First-principles data

compound	space group	system	method	remark	result	experiment
monoclinic FeNbSe₄	#8	atomically thin sheet, layer count 1	PBE+D3(BJ)	-	density of states at the Fermi level 0.279 states/eV per atom	-
monoclinic Li₂CO₃ (lithium carbonate)	#11	-	PBE+D3	doubtful: it includes the strain energy of another functional's geometry	formation energy -1.9 eV per atom	Li2CO3 (C2/c): formation enthalpy = -2.1 eV/atom (thermochemical compilation)
tetragonal CoNi₂Cu	#99	(110) surface, 7.1 Å thick layer	LDA	-	density of states within about 0.2 eV of the Fermi level 1.451 states/eV per atom; spin polarisation near the Fermi level -72.73 %; largest spin moment on one atom 1.818 μB	-
tetragonal TiWAl₆	#123	point defect Fe_W, 1 in every 4 substituted	MACE-MPA-0 (machine-learned potential)	-	substitution energy 0.1 eV	-
monoclinic titanium monoxide	-	(100) surface, 9.7 Å thick layer	rev-vdW-DF2	-	density of states within about 0.2 eV of the Fermi level 0.523 states/eV per atom	-
GeSSe	-	atomically thin sheet, with -1% equibiaxial strain applied in the sheet plane	LDA	doubtful	work function 6.0 eV	-
cubic cobalt diselenide	-	(001) surface, 11.7 Å thick layer	GGA-PBE	doubtful	density of states within about 0.2 eV of the Fermi level 0.497 states/eV per atom; spin polarisation near the Fermi level -22.63 %; largest spin moment on one atom 0.587 μB	-
Ge2SiP3	Cm	-	PBE+D3(BJ)	-	volume 20 Å³ per atom	-
orthorhombic IrNiGaBi	#31	-	PET-OMat-S (machine-learned potential)	-	shear modulus (Hill average) 40.89 GPa; Young's modulus (Hill average) 110.2 GPa; Poisson's ratio (Hill average) 0.348; longitudinal speed of sound in a polycrystal 3.819 km/s; transverse speed of sound in a polycrystal 1.846 km/s; elastic Debye temperature 234.3 K	-
orthorhombic PtGe₂ (platinum digermanide)	#58	point defect Pt_Ge⁰, Ge-rich limit, 24-atom supercell	WC	doubtful: it includes the strain energy of another functional's geometry	formation energy 2.1 eV	-
trigonal GaAl₅N₆	#156	point defect Se_N (site 5 of 6), 1 in every 24 substituted	r²SCAN	-	calculated widest gap near the Fermi level 1.633 eV; calculated gap between filled and empty levels 0.000 eV	-
trigonal RbLi₂Au₃	#164	-	PET-MAD-S 1.6 (machine-learned potential)	-	shear modulus (Hill average) 13.28 GPa; Young's modulus (Hill average) 34.69 GPa; highest zone-centre vibration of the computed cell 352.8 cm⁻¹; Poisson's ratio (Hill average) 0.306; longitudinal speed of sound in a polycrystal 2.405 km/s; transverse speed of sound in a polycrystal 1.272 km/s	-
InGaSe2	-	Pb substituting for In in a sheet, 1 in 9	GGA-PBEsol	-	lattice constant a 3.886 Å; height between the outermost atoms 5.230 Å; mean distance from the doped site to its 4 nearest neighbours 2.774 Å; change in area per atom 1.130 %	-
orthorhombic Hf₂ZrTiO₈	#21	-	PBEsol+U	-	volume 13 Å³ per atom	-
orthorhombic CoNiSi	#62	(100) surface, 9.8 Å thick layer	LDA	doubtful: it includes the strain energy of another functional's geometry	surface energy 2.7 J/m²	-
orthorhombic TiNb	#65	-	revPBE+SOC	-	density of states within about 0.2 eV of the Fermi level 1.713 states/eV per atom; mean Fermi velocity 3.542 10⁵ m/s	-
Si4C3Ge	Amm2	neutral Si vacancy (next to 3 C), 32-atom cell, from the pure elements	GGA-PBEsol	doubtful: it includes the strain energy of another functional's geometry	formation energy -0.5 eV	-
rhombohedral Sb₂SSeTe	#160	atomically thin sheet, layer count 1	r²SCAN+D4	doubtful	ionization energy 6.0 eV	-
Hf2TiC3	Cmmm	(010) surface, 13.5 Å film	r²SCAN+rVV10	-	density of states within about 0.2 eV of the Fermi level 0.147 states/eV per atom	-
HAlO2	Cmc21	neutral H vacancy, 32-atom cell	HSEsol	-	calculated widest gap near the Fermi level 5.206 eV; calculated gap between filled and empty levels 1.622 eV; net spin moment of the cell 1 μB; largest spin moment on one atom 0.670 μB	-
ZrTi2O	Cmmm	-	r²SCAN	-	density of states within about 0.4 eV of the Fermi level 0.657 states/eV per atom	-
B2 FeCo	-	-	WC	-	magnetic moment 2.2 μB per atom	saturation moment per atom = 2.5 μB (0 K)
hexagonal La₃ScGe₃	#187	-	RPBE	-	density of states within about 0.4 eV of the Fermi level 0.620 states/eV per atom	-
monoclinic WGeSi	#12	point defect V_W⁰, relative to the pure elements, supercell of 36 atoms	r²SCAN	-	formation energy 2.3 eV	-